PdPt3 (I4/mmm) | r2SCAN | DOS within ~0.2 eV of EF: 1.758 states/eV per atom | average vF: 3.227 10⁵ m/s | unscreened plasma energy averaged over polarisation directions: 6.831 eV | unscreened plasma energy in the basal plane: 7.128 eV | c-axis Drude plasma frequency: 6.195 eV | direction-averaged resistivity scaling figure of merit (ρ0λ): 4.738 10⁻¹⁶ Ω m²
FeSi2 (Fm-3m) | MS-PBEl | DOS within ~0.2 eV of EF: 0.876 states/eV per atom | average vF: 4.143 10⁵ m/s
body-centered cubic W, +1% uniaxial strain parallel to [111] | PBEsol | DOS within ~0.2 eV of EF: 0.462 states/eV per atom | average vF: 8.194 10⁵ m/s | unscreened plasma energy averaged over polarisation directions: 7.759 eV | unscreened plasma energy in the basal plane: 7.779 eV | c-axis Drude plasma frequency: 7.719 eV | direction-averaged resistivity scaling figure of merit (ρ0λ): 7.934 10⁻¹⁶ Ω m² [measured: W (Im-3m): product of resistivity and mean free path = 10.1 10⁻¹⁶ Ω m² (film, by Fuchs' model, Fuchs-Sondheimer fit of resistivity against thickness); unstrained W (Im-3m): plasma energy = 6.41 eV (Drude fit by eye to infrared optical constants), plasma energy = 6.4 eV, plasma energy = 6.2 eV (295 K, Drude fit)]
BaLaSn2Ge2 (P-3m1) | HSE06 | DOS within ~0.2 eV of EF: 0.389 states/eV per atom
MoTaC2 (molybdenum tantalum carbide) (P63/mmc, hexagonal) | HSE06 | DOS within ~0.2 eV of EF: 0.339 states/eV per atom
intermetallic Ta7Pt (I4/mmm, tetragonal) | MS1 | DOS within ~0.2 eV of EF: 0.658 states/eV per atom
CsZn4BiAs2 (cesium zinc bismuth arsenide) (P4/mmm, tetragonal), +2% [001] uniaxial strain, lateral dimensions fixed | PBEsol+SOC | DOS within ~0.2 eV of EF: 0.127 states/eV per atom
intermetallic TiNbWRu (Pmmm, orthorhombic) | PBEsol | DOS within ~0.2 eV of EF: 0.579 states/eV per atom | average vF: 4.814 10⁵ m/s | G_Hill: 101.1 GPa | polycrystalline Young's modulus (Hill): 265.6 GPa | unscreened plasma energy averaged over polarisation directions: 5.840 eV | direction-averaged resistivity scaling figure of merit (ρ0λ): 9.593 10⁻¹⁶ Ω m²
intermetallic Mg2YIr2 (I4/mmm, tetragonal), with the lattice vectors of Mg2YFe2 | HSE06 | DOS within ~0.2 eV of EF: 0.303 states/eV per atom
intermetallic SrAlSn3 (I4mm, tetragonal) | HSE06 | DOS within ~0.2 eV of EF: 0.323 states/eV per atom
intermetallic Ca5Mg (P-62m, hexagonal) | LDA (remark: doubtful: the average over energy may be far from the value at the Fermi level itself, and can even change the other way) | DOS within ~0.2 eV of EF: 1.027 states/eV per atom
MoAlSb (molybdenum aluminum antimonide) (I4mm, tetragonal) | LDA | DOS within ~0.2 eV of EF: 0.123 states/eV per atom